Formula; Symmetry; System; Functional; Remark; Result; observed
Ir2Rh; I41/amd; (001) surface, 22.9 Å film; PBEsol; -; WF 5.43 eV; -
KMg2Cd2As3; R-3m; (11-20) surface, 11.0 Å film; HSE06; -; electron affinity 3.45 eV; -
Bi2O2BrI; P4mm; sheet, 2 layers; HSEsol; -; calculated VBM–CBM gap 2.17 eV; bulk Bi2O2BrI (alloy, P4/nmm): band gap 1.81 eV (diffuse-reflectance absorption edge)
Sn2S3; P21/m; sheet, 1 layer; HSE06; doubtful: it includes the strain energy of another functional's geometry; formation energy from the elements -0.36 eV per atom; -
trigonal Li₃AgLu₄Te₈; P3̄m1; -; PBEsol; -; formation energy from the elements -1.13 eV per atom; -
tetragonal BaMn₂PAs; I4mm; (1 0 0) face, slab thickness = 3.8 Å; HSE06; doubtful: it includes the strain energy of another functional's geometry; surface energy 0.69 J m⁻²; -
tetragonal TiCo₃; I4/mmm; (1 0 0) face, slab thickness = 7.1 Å; PBEsol; -; "density of states N(E) averaged over approximately EF ± 0.2 eV 1.364 states/eV per atom; degree of spin polarisation around EF -56.95 %; maximum site-projected spin moment 1.649 μ_B"; -
HfTiMo2N4; C2/m; -; PET-OMat-S (machine-learned potential); -; lowest zone-centre optic mode frequency (negative when imaginary) 129.3 cm⁻¹; -
rhombohedral Y₅Zr₃N₈; R3̄m; hafnium replacing zirconium (Hf_Zr), substituted fraction x = 1/6; r2SCAN; -; density of states N(E) averaged over approximately EF ± 0.4 eV 0.204 states/eV per atom; -
chalcopyrite ZnSiSb₂; -; selenium replacing antimony (Se_Sb), substituted fraction x = 1/32; r2SCAN; -; "calculated widest band gap in the vicinity of the Fermi level 0.339 eV; calculated highest occupied to lowest unoccupied eigenvalue gap 0.000 eV"; -
orthorhombic In₂AlGa₅Sb₂As₆; Fmm2; -; mBEEF; -; "directional harmonic mean hole mass ⟨1/mh*⟩⁻¹ 0.067 mₑ; energy of mixing ΔE_mix (reference states: InAl₃SbAs₃ and InGa₃SbAs₃, both in space group Pmm2) 4.800 meV per atom"; -
CoCuAl; P3m1; neutral Co-on-Al antisite, 27-atom cell, from the pure elements; PBEsol; -; formation energy -0.31 eV; -
trigonal TaMoSi₂C₄; P3m1; -; r2SCAN+SOC; -; density of states N(E) averaged over approximately EF ± 0.2 eV 0.398 states/eV per atom; -
tetragonal Cr₂Mn₃Al; P4/mmm; molybdenum replacing chromium (Mo_Cr), substituted fraction x = 1/8; PBEsol; -; density of states N(E) averaged over approximately EF ± 0.4 eV 0.868 states/eV per atom; -
Ba4CaZn; P4/mmm; -; r2SCAN+rVV10; doubtful: it includes the strain energy of another functional's geometry; formation energy from the elements -0.04 eV per atom; -
tetragonal HfGeO₄ (hafnium germanate); I4₁/amd; neutral hydrogen interstitial defect (Hᵢ), periodic cell with 36 atoms; r2SCAN+rVV10; -; "net magnetic moment of the simulation cell (spin only) 1 μ_B; maximum site-projected spin moment 0.162 μ_B"; -